{"compound": "triclinic C8H20Cl2CoN4O4", "space_group": "P-1", "method": "r²SCAN+rVV10", "cell volume per atom [Å^3/atom]": 10, "experiment": "volume = 10.23 Å³/atom (150 K, diffraction)"}
{"compound": "monoclinic Ba2Cu2ThTe5", "space_group": "C2/m", "method": "r²SCAN+rVV10", "cell volume per atom [Å^3/atom]": 32}
{"compound": "monoclinic Tl2MgMnBr6", "space_group": "P2_1/c", "method": "r²SCAN+U+rVV10", "cell volume per atom [Å^3/atom]": 29}
{"compound": "rhombohedral Rb3Co2Cl8", "space_group": "R-3m", "method": "r²SCAN+U+rVV10", "cell volume per atom [Å^3/atom]": 29}
{"compound": "Na4Sn2Si3O12", "space_group": "R-3c", "method": "r2SCAN meta-GGA", "cell volume per atom [Å^3/atom]": 12}
{"compound": "rhombohedral SrLa2Ir9", "space_group": "R-3m", "method": "r2SCAN meta-GGA", "cell volume per atom [Å^3/atom]": 19}
{"compound": "orthorhombic PdVS2", "space_group": "Ibam", "method": "r²SCAN+rVV10", "cell volume per atom [Å^3/atom]": 19}
{"compound": "cubic Sr3LaFe4O12", "space_group": "Im-3m", "method": "r²SCAN+U", "cell volume per atom [Å^3/atom]": 12}